Calculated properties

We ran DFT-PBEsol on TiZnBi (space group I4/mmm) (+1.8% shear strain between [110] and [001]) and found that its density of states within about 0.2 eV of the Fermi level is 0.650 states/eV per atom, its energy relative to the unstrained cell is 0.864 meV/atom and its shear stress is 0.776 GPa. We ran vdW-DF-cx on Pt2Pb3Se2Te3 (space group R3m) and found that its volume is 26.0 Å³/atom. When Mn2OSe (space group I-42d) (on the lattice of Cd2OSe) is calculated with PET-OMat-S (machine-learned potential) (remark: without LO-TO splitting), the top optical phonon is 320 cm-1. We ran DFT-PBEsol on MgPdGa (space group I4mm) and found that its energy of formation is -0.58 eV/atom. When KNaCdTe2 (space group I-4m2) is calculated with DFT-r2SCAN, the volume is 34.0 Å³/atom. When β-molybdenum monoboride (space group Cmcm) is calculated with LAK, the volume is 10.6 Å³/atom. When MoB (I41/amd) is measured, the volume is 10.23 Å³/atom (diffraction). When SnGe3Si6 (space group Imm2) (+3% biaxial strain in the (100) plane) is calculated with rev-vdW-DF2, the calculated band gap is 0.00 eV. We ran DFT-r2SCAN on ScRbO2 (space group P63/mmc) and found that its calculated smallest direct gap is 1.738 eV. We ran DFT-r2SCAN on Nb3W2Mo (space group P2/m) (+2.25% uniaxial strain along [001]) and found that its lowest optical phonon at the zone centre (negative if imaginary) is 104.3 cm⁻¹. When Y6NbO12 (space group R-3) is calculated with DFT-r2SCAN, the density of states within about 0.4 eV of the Fermi level is 0.567 states/eV per atom. When HfZr4 (space group I4/m) is calculated with DFT-PBEsol, the bulk modulus is 98 GPa. When In4LaY (space group F-43m) is calculated with DFT-r2SCAN (remark: without LO-TO splitting), the top optical phonon is 200 cm-1. We ran DFT-HSE06 on hcp ruthenium metal (uniaxially strained by +2% along [1-100]) and found that its volume is 13.3 Å³/atom. Experiment gives unstrained Ru (P63/mmc) a volume of 13.57 Å³/atom (diffraction). We ran r2SCAN-L on TiCoPtAl (space group I-4m2) and found that its volume is 13.7 Å³/atom. When Cu2HgBrCl2I (space group P1) (+0.8% biaxial strain in the (001) plane) is calculated with DFT-HSE06, the lattice constant a is 5.942 Å, the lattice constant b is 5.994 Å, the lattice constant c is 6.837 Å, the density is 5.002 g/cm³, the mean distance to the nearest neighbour is 2.442 Å and the shortest distance from Cl to its first shell of neighbours is 2.326 Å. We ran HISS on MgBePb2As4 (space group I-4) and found that its calculated band gap is 0.70 eV. We ran DFT-HSE06 on YAuO2 (space group P63/mmc) and found that its calculated smallest direct gap is 3.650 eV. We ran DFT-HSE06 on MgHg3SSe2Te (space group Cm) and found that its calculated smallest direct gap is 0.804 eV. When MnCuGa (space group P63/mmc) is calculated with vdW-DF (remark: doubtful: it includes the strain energy of another functional's geometry), the energy of formation is 0.05 eV/atom. When ZnAg3 (space group Pm-3m) is calculated with rVV10, the volume is 17.4 Å³/atom. When Cd2BeZnS3Se (space group Pm) is calculated with DFT-r2SCAN, the mean electronic relative permittivity is 5.627 and the long-wavelength refractive index (mean over directions) is 2.372. We ran DFT-PBEsol on Ag2HgSnSe2Te2 (space group Fmm2) and found that its lowest optical phonon at the zone centre (negative if imaginary) is 17.44 cm⁻¹, its mean lattice thermal conductivity at 300 K is 0.721 W/(m K) and its mean lattice thermal conductivity at 300 K with a single isotope of each element is 0.722 W/(m K). We ran optB88-vdW on CaIn2Ge2 (space group P-3m1) and found that its volume is 25.5 Å³/atom. When YHfNi4Ga2 (space group P-6m2) is calculated with DFT-PBEsol, the bulk modulus is 135 GPa.